DFT results

Crystal; Symmetry; System; Theory; Remark; Result; lab value
Sc2Zr2SiGe3As4; Fmm2; -; r2SCAN; -; mean atomic volume 18.9 Å³ per atom; -
RbC; Immm; -; WC; -; mean atomic volume 29.0 Å³ per atom; -
NaSrSb; F-43m; -; PET-OMAD-S (machine-learned potential); -; "aggregate compressional wave velocity VP 3.179 km s⁻¹; speed of sound (shear waves, polycrystal) 1.698 km s⁻¹; elastic Debye temperature θD 171.0 K"; -
Mo; Im-3m; +3% uniaxial strain along [001]; LDA; -; "basal-plane ρλ 6.080 10⁻¹⁶ Ω m²; (ρλ)_c 6.105 10⁻¹⁶ Ω m²"; -
Ba3Lu4O9; R32; -; HSE06; -; calculated Eg 4.70 eV; Ba3Lu4O9 (R3): band gap = 5.64 eV (powder, diffuse reflectance)
Ti2Ag3; C2/m; -; r2SCAN; without LO-TO splitting; highest-frequency Γ mode without LO–TO splitting 225 cm-1; -
Ti7Ge; Pm-3; -; MACE-MPA-0 (machine-learned potential); -; bulk modulus B0 112 GPa; -
Hf2ZnGa; Amm2; -; r2SCAN; -; "a 4.052 Å; unit-cell parameter b 3.374 Å; unit-cell parameter c 10.64 Å; calculated density 11.23 g/cm^3; average nearest-neighbour interatomic distance 2.667 Å"; -